DFT results

We ran TM on Ba2SrSeO6 [Fm-3m] and found that its volume per atom is 14.7 Å³ per atom. When Sc$_{3}$LiAl$_{2}$ [P4/mmm, No. 123] is calculated with HSE, the K$_{0}$ is 57 GPa. We ran r²SCAN on Zr3Co6Al2In [Immm] and found that its electronic DOS in a window of about ±0.4 eV centered on the Fermi energy is 0.514 states/eV per atom, its spin polarisation near the Fermi level is 33.11 %, its max. Γ phonon freq. (computed cell) is 315.4 cm^-1, its largest local spin magnetic moment μ$_{spin}$ is 0.821 μB and its ΔH$_{mix}$ relative to ZrCo$_{2}$Al (Fm$\bar{3}$m) and ZrCo$_{2}$In (Fm$\bar{3}$m) is 4.441 meV atom⁻¹. We ran HSE12 on TaRh$_{2}$ [Cmmm, No. 65] and found that its volume per atom is 14.7 Å³ per atom. We ran r²SCAN on Cs$_{3}$RbPd$_{2}$Te$_{4}$ [C2, No. 5] (at 2 gigapascals) and found that its a-axis length is 9.051 Å, its unit-cell parameter b is 10.87 Å, its unit cell dimension c is 8.050 Å, its crystal density is 5.657 g cm⁻³, its avg. NN distance r$_{NN}$ is 3.072 Å and its shortest Pd–X distance (X in the first shell) is 2.645 Å. When HfSnS$_{2}$Te$_{2}$ [P3m1, No. 156] is calculated with r²SCAN+D3(BJ), the volume per atom is 26.7 Å³ per atom. When FeB [P$\bar{6}$m2, No. 187] (+0.75% biaxial strain parallel to (11$\bar{2}$0)) is calculated with SCAN, the volume per atom is 8.1 Å³ per atom. In experiments on unstrained FeB (Pnma), the volume is 8.23 Å³/atom (300 K, diffraction). We ran GGA-PBEsol on YAuCuSi$_{2}$ [I$\bar{4}$m2, No. 119] and found that its volume per atom is 16.6 Å³ per atom. We ran optB86b-vdW on Y6AlGaN2 [Fm-3m] and found that its electronic DOS in a window of about ±0.4 eV centered on the Fermi energy is 0.382 states/eV per atom, its Voigt–Reuss–Hill shear modulus is 69.43 GPa, its VRH Young's modulus is 167.0 GPa, its ΔH$_{mix}$ relative to Y$_{3}$GaN (Pm$\bar{3}$m) and Y$_{3}$AlN (Pm$\bar{3}$m) is 0.340 meV atom⁻¹, its Hill-averaged Poisson ratio is 0.203 and its polycrystalline longitudinal sound velocity is 6.007 km s⁻¹. We ran GGA-PBEsol on triclinic InLi2RbBr5Cl [No. 1] (at a pressure of 1 GPa) and found that its volume per atom is 29.2 Å³ per atom. We ran r²SCAN on Ag3SO4F [P-43m] (-3% uniaxial strain along [110], other dimensions held) and found that its strain-induced change in total energy is 3.596 meV atom⁻¹ and its axial stress under uniaxial loading (tensile positive) is -2.896 GPa. We ran r²SCAN+rVV10 on GeF$_{4}$ [I$\bar{4}$3m, No. 217] (at 1 gigapascals) and found that its calculated energy gap is 5.88 eV. We ran GGA-PBEsol on Mg2Sc2Au2AgZn [P-4m2] and found that its C$_{33}$ is 119.5 GPa, its C$_{44}$ is 60.63 GPa, its Hill-averaged Poisson ratio is 0.322, its polycrystalline longitudinal sound velocity is 4.189 km s⁻¹, its transverse elastic wave velocity in the polycrystal is 2.146 km s⁻¹ and its Θ$_{D}$ (elastic) is 273.9 K. We ran PBEsol+SOC on β-SnTe ((111) biaxial strain, ε$_{∥}$ = +2%, ε$_{⊥}$ = 0) and found that its strain-induced change in total energy is 7.696 meV atom⁻¹ and its avg. in-plane stress (+ = tension) is 1.904 GPa. We ran LDA on Cu$_{2}$ZnSiSe$_{2}$Te$_{2}$ [C2, No. 5] and found that its hole effective mass (harmonic mean over directions) is 0.172 mₑ. We ran HSE on MgCd$_{2}$Zn$_{3}$O$_{6}$ [P3m1, No. 156] and found that its calculated energy gap is 1.50 eV.